Calculated properties

At the r2SCAN+rVV10 level, a sulfur substitutional on phosphorus (SP) (3-fold site) in GaB3N2P2 in Cm (1 in 8) shows a computed widest gap near the Fermi level of 0.726 eV and a computed gap between filled and empty levels of 0.000 eV.

According to HSE, Cr substituting for W (site 2 of 4) in W4S4Se3Te in Pm (12.5% Cr) has a computed widest gap near the Fermi level of 0.925 eV and a computed gap between filled and empty levels of 0.925 eV.

According to HSE06@PBE, a neutral Si vacancy (site 5 of 7) in SnSi7C8 in Cm (32-atom cell) has a computed widest gap near the Fermi level of 0.932 eV and a computed gap between filled and empty levels of 0.616 eV.

According to B3LYP, TiZrO4 in I-4m2 has a computed widest gap near the Fermi level of 3.917 eV and a computed gap between filled and empty levels of 3.917 eV. Measurements on TiZrO4 (alloy, Pbcn) find a band gap of 3.65 eV (diffuse reflectance at room temperature).

At the r²SCAN level, As substituting for S in MgPbSSe in R3m (1 in 7) shows a computed widest gap near the Fermi level of 0.950 eV and a computed gap between filled and empty levels of 0.000 eV.

According to GGA-PBE, Se substituting for S (site 4 of 5) in 15R-ZnS in R3m (1 in 20) has a computed widest gap near the Fermi level of 1.953 eV and a computed gap between filled and empty levels of 1.953 eV. Experiment gives undoped ZnS (phase not stated) a band gap of 3.8 eV (298 K).

At the r²SCAN level, a tin substitutional on germanium (SnGe) in GaScGeSiO7 in P1 (1 in 4) shows a computed widest gap near the Fermi level of 4.098 eV and a computed gap between filled and empty levels of 4.098 eV.

According to HSE06+D3(BJ)-ATM, neutral silicon on the hafnium site (SiHf) in hafnon (HfSiO4) (36-atom cell) has a computed widest gap near the Fermi level of 4.950 eV and a computed gap between filled and empty levels of 4.950 eV. As measured, undoped HfSiO4 (amorphous) has a band gap of 6.0 eV.

At the GGA-PBE level, neutral hydrogen in an interstitial position (H_i) in GeSiO4 in I-4 (under -2% of biaxial strain in the (001) plane, 30-atom cell) shows a computed widest gap near the Fermi level of 3.253 eV and a computed gap between filled and empty levels of 0.000 eV.

According to HSE06@PBE, a sheet of P has a computed widest gap near the Fermi level of 2.701 eV and a computed gap between filled and empty levels of 2.701 eV.

According to B3LYP, SnSSe in P-3m1 has a computed widest gap near the Fermi level of 1.830 eV and a computed gap between filled and empty levels of 1.830 eV. In the lab, SnSSe (alloy, P-3m1) shows a band gap of 1.59 eV (nanostructure, diffuse reflectance).

According to HSEsol, a two-dimensional crystal of Bi2Te2S has a computed widest gap near the Fermi level of 1.411 eV and a computed gap between filled and empty levels of 1.411 eV.

According to DFT-LDA, a selenium substitutional on chlorine (SeCl) in a sheet of CdCl2 (1 in 24) has a computed widest gap near the Fermi level of 3.046 eV and a computed gap between filled and empty levels of 0.210 eV.

At the HSEsol level, AlGaIn2O6 in P-6m2 shows a computed widest gap near the Fermi level of 3.436 eV and a computed gap between filled and empty levels of 3.436 eV.

At the HSE03 level, a neutral titanium vacancy (VTi) in TiSi2C3 in I-4m2 (54-atom cell) shows a computed widest gap near the Fermi level of 0.213 eV and a computed gap between filled and empty levels of 0.000 eV.

At the GGA-PBEsol level, a bromine substitutional on selenium (BrSe) in SnGeSeTe in R3m (14.3% Br) shows a computed widest gap near the Fermi level of 0.425 eV and a computed gap between filled and empty levels of 0.000 eV.

At the HSE level, a neutral F interstitial in CdPtF6 in R-3 (32-atom cell) shows a computed widest gap near the Fermi level of 3.621 eV, a computed gap between filled and empty levels of 0.069 eV, a net spin moment of the cell of 1 μB and a largest spin moment on one atom of 0.204 μB.

At the B3LYP level, tausonite (TiSrO3) shows a computed widest gap near the Fermi level of 3.599 eV and a computed gap between filled and empty levels of 3.599 eV. When it is measured, the band gap is 3.3 eV (perovskite).

At the GGA-PBE level, a neutral zirconium vacancy (VZr) in t-ZrO2 (24-atom cell) shows a computed widest gap near the Fermi level of 3.130 eV and a computed gap between filled and empty levels of 0.256 eV. Experiment gives undoped ZrO2 (tetragonal, P42/nmc) a band gap of 5.78 eV (direct).

At the r²SCAN level, a phosphorus substitutional on oxygen (PO) (site 1 of 4) in SnTi2Sr3O9 in P4/mmm (1 in 18) shows a computed widest gap near the Fermi level of 1.509 eV and a computed gap between filled and empty levels of 0.000 eV.

According to HSE, a neutral lead vacancy (VPb) in clausthalite (PbSe) (32-atom cell) has a computed widest gap near the Fermi level of 0.808 eV and a computed gap between filled and empty levels of 0.000 eV. In the lab, undoped PbSe (rocksalt, Fm-3m) shows a band gap of 0.26 eV (direct).

At the HSE06@PBE level, a selenium substitutional on sulfur (SeS) (site 2 of 3) in wurtz-stannite SnCdLi2S4 (1 in 16) shows a computed widest gap near the Fermi level of 2.750 eV and a computed gap between filled and empty levels of 2.750 eV. In experiments on undoped SnCdLi2S4 (Pmn21), the band gap is 3.26 eV (powder, diffuse reflectance).

At the GGA-PBE level, a tungsten substitutional on niobium (WNb) in NbTaO5 in Pm (1 in 4) shows a computed widest gap near the Fermi level of 1.554 eV and a computed gap between filled and empty levels of 0.000 eV.

According to GGA-PBE, neutral aluminum on the scandium site (AlSc) (site 1 of 2) in AlSc4N5 in R-3m (40-atom cell) has a computed widest gap near the Fermi level of 0.285 eV and a computed gap between filled and empty levels of 0.285 eV.

According to HSEsol, a neutral Sc vacancy in YScInN3 in I4mm (30-atom cell) (remark: doubtful: the moment doesn't fit the electron count, so bands are partly filled on this k-mesh) has a computed widest gap near the Fermi level of 1.716 eV, a computed gap between filled and empty levels of 0.000 eV, a net spin moment of the cell of 2.5 μB and a largest spin moment on one atom of 0.541 μB.

At the HSE level, a silicon substitutional on antimony (SiSb) in a sheet of BiSbTe3 (under +0.8% of biaxial strain in its plane, 14.3% Si) (remark: doubtful) shows a computed widest gap near the Fermi level of 0.445 eV and a net spin moment of the cell of 1 μB.

According to r²SCAN, a germanium substitutional on aluminum (GeAl) (site 1 of 2) in Al4InSb5 in Imm2 (12.5% Ge) has a computed widest gap near the Fermi level of 0.384 eV and a computed gap between filled and empty levels of 0.000 eV.

According to r2SCAN+rVV10, a neutral native carbon interstitial (C_i) in SnSi5C6 in C2 (36-atom cell) has a computed widest gap near the Fermi level of 0.905 eV and a computed gap between filled and empty levels of 0.099 eV.

According to r²SCAN, a neutral N interstitial in marcasite-type RuSb2 in Pnnm (under +0.8% of biaxial strain in the (001) plane, 24-atom cell) has a computed widest gap near the Fermi level of 0.395 eV and a computed gap between filled and empty levels of 0.000 eV. Experiment gives undoped RuSb2 (Pnnm) a band gap of 0.33 eV (electrical transport).

At the r²SCAN level, P substituting for S (site 2 of 3) in TiSn3S4Se4 in Cm (1 in 8) shows a computed widest gap near the Fermi level of 0.234 eV and a computed gap between filled and empty levels of 0.000 eV.

At the HSE level, an antimony substitutional on silicon (SbSi) (site 1 of 2) in GeSi3O8 in C2 (1 in 12) shows a computed widest gap near the Fermi level of 2.349 eV, a computed gap between filled and empty levels of 2.129 eV, a net spin moment of the cell of 1 μB and a largest spin moment on one atom of 0.203 μB.

At the HSE level, Sr substituting for Sc (site 2 of 3) in ScAlN2 in Cm (16.7% Sr) shows a computed widest gap near the Fermi level of 2.827 eV, a computed gap between filled and empty levels of 0.455 eV, a net spin moment of the cell of 1 μB and a largest spin moment on one atom of 0.493 μB.